First-principles data

SevenNet-l3i5 (machine-learned potential) gives PtCu15 in P-6m2 (remark: without LO-TO splitting) an ω_max(Γ) of 262 cm-1.
rVV10 gives CBr4N2S3 in Pna2_1 (at 1 GPa) (remark: without LO-TO splitting) an ω_max(Γ) of 1294 cm-1.
HSE06+D3 gives C7H9N in C2/c (remark: without LO-TO splitting) an ω_max(Γ) of 3168 cm-1.
PET-OMat-S (machine-learned potential) predicts that Al3In2N2Sb3 in Cm (remark: without LO-TO splitting) has an ω_max(Γ) of 668 cm-1.
MACE-MPA-0 (machine-learned potential) gives CoNi2Sn8 in P-1 (remark: without LO-TO splitting) an ω_max(Γ) of 252 cm-1.
PBEsol predicts that wurtzite CdO (-2% uniaxial strain along [11-20]) (remark: without LO-TO splitting) has an ω_max(Γ) of 440 cm-1. In the lab, unstrained CdO (rocksalt, Fm-3m) shows a highest zone-centre phonon of 262 cm⁻¹ (infrared measurements).
PET-OMat-S (machine-learned potential) gives Cs2Mg2Zn6As3P3 in Fmm2 (Fmm2 order with 57% unlike pairs) (remark: without LO-TO splitting) an ω_max(Γ) of 344 cm-1.
r2SCAN+D3(BJ) gives CsScH2P2O8 in P2_1/c (remark: without LO-TO splitting) an ω_max(Γ) of 3592 cm-1.